Computed values

monoclinic InGaAl2N3P (space group Pm) by DFT-PBEsol -> electronic DOS in a window of about ±0.2 eV centered on the Fermi energy 0.061 states/eV per atom
monoclinic BeCd3SeTe3 (space group Cm) by vdW-DF3-opt1 -> theoretical band-gap energy 0.71 eV
monoclinic HgPb2ZnTe4 (space group C2/m), in the HgSn2ZnTe4 lattice by DFT-HSE06 -> theoretical band-gap energy 0.00 eV
orthorhombic VMoPt4 (space group Pmmm) by DFT-PBEsol -> lowest zone-center optical phonon frequency (negative if imaginary) 74.21 cm-1
tetragonal VTa2W3 (space group P4/mmm) by DFT-PBEsol -> elastic stiffness constant C33 391.4 GPa, elastic stiffness constant C44 57.70 GPa, direction-averaged Drude plasma frequency 7.666 eV, in-plane Drude plasma frequency 7.899 eV, ωp ∥ c 7.176 eV, mean ρ0 × λ over crystal directions 6.380 10⁻¹⁶ Ω m²
CsRb2ScP2O8 (space group P-3m1) by DFT-PBEsol -> total (electronic + ionic) dielectric constant 10.9
monoclinic CdAsO2Cl (space group P21/m) by DFT-PBEsol -> volume per atom 16.6 Å³/atom
tetragonal Ta2NbIrNi2 (space group I4mm) by HISS -> electronic DOS in a window of about ±0.4 eV centered on the Fermi energy 0.635 states/eV per atom, E_mix (ref. Nb3IrNi2 and Ta3IrNi2, both P4/mmm) -5.986 meV atom⁻¹
tetragonal Cs3AuCl2 (space group I4/mmm) by DFT-r2SCAN -> lowest zone-center optical phonon frequency (negative if imaginary) 17.59 cm-1
orthorhombic WRuIrCu (space group Pmmm) by WC -> electronic DOS in a window of about ±0.2 eV centered on the Fermi energy 0.556 states/eV per atom, Fermi-surface average of vF 3.572 10⁵ m/s
cubic BeSiB (space group F-43m) by AM05 -> volume per atom 9.7 Å³/atom
trigonal PtZn2 (space group P-3m1), in the PtAu2 lattice by DFT-HSE06 -> theoretical band-gap energy 0.00 eV
B4N2PAs (space group R3m), +2.4% uniaxial strain along [11-20], other dimensions held by SevenNet-l3i5 (machine-learned potential) (remark: without LO-TO splitting) -> highest Γ-point phonon frequency 1082 cm-1
rhombohedral Cs3Rb2CuSb2 (space group R-3m), +1.5% [0001]/[11-20] shear strain by DFT-r2SCAN (remark: without LO-TO splitting) -> highest Γ-point phonon frequency 231 cm-1
LiRuF6 (space group R-3) by DFT-r2SCAN -> theoretical band-gap energy 1.89 eV
tetragonal NaLiSrSiO4 (space group I-4), -3% isotropic strain within the (001) plane by DFT-HSE06 -> theoretical band-gap energy 6.52 eV
stannite Cu2ZnSnSe4 by DFT-HSE06 (remark: doubtful: it includes the strain energy of another functional's geometry) -> formation energy from the elements -0.52 eV/atom; vs experiment: Cu2ZnSnSe4 (I-4): formation enthalpy -391.91 kJ/mol (298 K, calorimetry from elements)
Zr3Ti3MgSe2 (space group P-62m) by DFT-PBEsol -> theoretical band-gap energy 0.00 eV
monoclinic InGaAl4P2As4 (space group Cm), +3% isotropic strain within the (100) plane by DFT-PBEsol -> E_strained − E_unstrained 19.20 meV atom⁻¹, mean in-plane stress (negative in compression) 4.317 GPa
orthorhombic In2B3N2Sb3 (space group Imm2) by DFT-r2SCAN -> volume per atom 18.0 Å³/atom
orthorhombic Al2Te5 (space group Cmc21), -1% isotropic strain within the (001) plane by r²SCAN+D3(BJ) -> volume per atom 32.4 Å³/atom
orthorhombic Ga2TaSbO8 (space group Cmmm) by DFT-PBEsol -> lowest zone-center optical phonon frequency (negative if imaginary) 49.18 cm-1, ⟨ε∞⟩ 4.948, n∞ (orientational average) 2.224
B2 RhY (space group Pm-3m) by DFT-PBEsol (remark: without LO-TO splitting) -> highest Γ-point phonon frequency 146 cm-1
rhombohedral InAl6P7 (space group R3m) by PET-OMat-S+D3(BJ) (machine-learned potential) -> elastic stiffness constant C44 38.35 GPa, polycrystalline Poisson's ratio ν (Hill average) 0.279, Vickers hardness predicted by an empirical model 6.566 GPa, aggregate compressional wave velocity VP 7.119 km/s, transverse acoustic velocity vT in polycrystalline form 3.944 km/s, θD from the mean sound velocity 474.6 K
tetragonal CuHg2BS4 (space group I-4) by DFT-PBEsol -> volume per atom 18.8 Å³/atom
trigonal Cd2Hg2SSe3 (space group P3m1) by r²SCAN+D3(BJ) -> formation energy from the elements -0.50 eV/atom
D022 VPt3 (space group I4/mmm) by AM05 -> formation energy from the elements -0.47 eV/atom; vs experiment: formation enthalpy -0.284 eV/atom (direct synthesis calorimetry at 1473 K)
IrCo4 (space group R-3m) by DFT-r2SCAN -> formation energy from the elements 0.04 eV/atom
tetragonal Ta4GeSi (space group I422), in the Hf4GeSi lattice by HSE12 -> electronic DOS in a window of about ±0.2 eV centered on the Fermi energy 0.395 states/eV per atom
tetragonal Na2ScGaS4 (space group I-4) by DFT-r2SCAN -> formation energy from the elements -1.47 eV/atom
skippenite (Bi2Se2Te) (space group R-3m), +1.5% isotropic strain within the (0001) plane by GFN1-xTB (tight binding) -> E_strained − E_unstrained 2.350 meV atom⁻¹, mean in-plane stress (negative in compression) 0.902 GPa
tetragonal Sr2Ni2OSe2F2 (space group I4/mmm), at 12 GPa by PET-OMat-S (machine-learned potential) (remark: without LO-TO splitting) -> highest Γ-point phonon frequency 508 cm-1